DFT results

PbCl2-type BaI₂(010) surface, 5.4 Å slab by optB88-vdW -> theoretical bandgap 4.12 eV
orthorhombic ordered W₀.₇₅Mo₀.₂₅Si₂(010) surface (#65), 3.9 Å slab by DFT-PBE -> surface energy per unit area 2.34 J/m²
hexagonal TaN (#194), neutral N vacancy, N-rich limit, 36-atom supercell by DFT-PBE -> defect formation energy 2.59 eV
trigonal AgInAsCl (#156) by MACE-MPA-0 (machine-learned potential) -> B_0 37 GPa
tetragonal NaMnP(100) surface (#129), 9.3 Å slab by DFT-PBE -> theoretical bandgap 0.00 eV
ZrTiN2 (R-3m), Hf substituting for Zr, 1 in 7 by DFT (LDA) -> cell parameter a 3.085 Å, unit-cell parameter c 15.03 Å, mean dopant-site bond length (CN = 6) 2.202 Å, change in cell volume per atom -0.234 %
ScAlN2 (R-3m), (10-10) surface, 5.3 Å film by DFT-PBE -> ionization potential (IP) 4.36 eV
NiCu5 (P4/mmm), (110) surface, 7.1 Å film by DFT-PBE -> work function φ 4.69 eV
tetragonal Mg₂AgAu (#123) by SevenNet-l3i5 (machine-learned potential) (remark: doubtful: the cell and its end members may not have kept one structure) -> mixing enthalpy with respect to Pm-3m MgAu and Pm-3m MgAg 3.114 meV/atom
tetragonal PtAl₄(110) surface (#87), 4.4 Å slab by PET-OMAD-S (machine-learned potential) -> surface energy per unit area 1.26 J/m²
YCI (C2/m) by DFT (LDA) -> DOS within ~0.2 eV of E_F 0.261 states/eV per atom
tetragonal BPS₄ (#82) by MACE-MPA-0 (machine-learned potential) -> mean atomic volume 19.5 Å3/atom [measured: BPS4 (I222): volume = 22.15 Å³/atom (diffraction)]